At the r2SCAN level, La<sub>2</sub>Y<sub>2</sub>GePTe<sub>2</sub> [P2/m] shows a density of 5.734 g/cm³, a mean distance to the nearest neighbour of 3.016 Å, a lattice constant a of 7.489 Å, a lattice constant b of 4.322 Å, a lattice constant c of 7.712 Å and a β of the conventional cell of 109.1 °.
According to r2SCAN, In<sub>2</sub>AlP<sub>3</sub> [P3m1] has a density of 4.043 g/cm³, a mean distance to the nearest neighbour of 2.457 Å, a lattice constant a of 4.072 Å, a lattice constant c of 9.997 Å and a mean distance from the P site to its 4 nearest neighbours of 2.497 Å.
According to r2SCAN, ZnIn<sub>4</sub>N<sub>4</sub>S [R3m] has a density of 6.244 g/cm³, a mean distance to the nearest neighbour of 2.139 Å, a lattice constant a of 3.576 Å, a lattice constant c of 44.14 Å and a mean distance from the N site to its 4 nearest neighbours of 2.159 Å.
Experiment gives InBr3 (C2/m) a density of 4.74 g/cm³ (298 K) and a = 6.646, b = 11.641, c = 6.633 Å (diffraction, on the paper's own axes). At the HSE06+D3 level, InBr<sub>3</sub> [C2/m] shows a density of 4.508 g/cm³, a mean distance to the nearest neighbour of 2.688 Å, a lattice constant a of 6.791 Å, a lattice constant b of 11.75 Å, a lattice constant c of 6.902 Å and a β of the conventional cell of 108.5 °.
As measured, As (R-3m) has a density of 5.727 g/cm³ (metallic, trigonal) and a = 3.762, c = 10.542 Å (α-As (hR2-As type), 298 K). According to PBEsol, gray As [R-3m] has a density of 5.953 g/cm³, a mean distance to the nearest neighbour of 2.538 Å, a lattice constant a of 3.788 Å, a lattice constant c of 10.09 Å and a mean distance from the As site to its 6 nearest neighbours of 2.777 Å.
According to r2SCAN, ordered Zr<sub>0.75</sub>Ti<sub>0.25</sub>Si [Cm] has a density of 5.302 g/cm³, a mean distance to the nearest neighbour of 2.558 Å, a lattice constant a of 7.440 Å, a lattice constant b of 7.448 Å, a lattice constant c of 5.246 Å and a β of the conventional cell of 110.8 °.
According to r2SCAN, PbSn<sub>4</sub>Te<sub>5</sub> [C2/m] has a density of 6.675 g/cm³, a mean distance to the nearest neighbour of 3.182 Å, a lattice constant a of 15.02 Å, a lattice constant b of 4.527 Å, a lattice constant c of 11.10 Å and a β of the conventional cell of 119.5 °.
At the r2SCAN level, CaLaAgS<sub>3</sub> [P2<sub>1</sub>/m] shows a density of 4.503 g/cm³, a mean distance to the nearest neighbour of 2.682 Å, a lattice constant a of 8.207 Å, a lattice constant b of 3.999 Å, a lattice constant c of 8.844 Å and a β of the conventional cell of 103.3 °.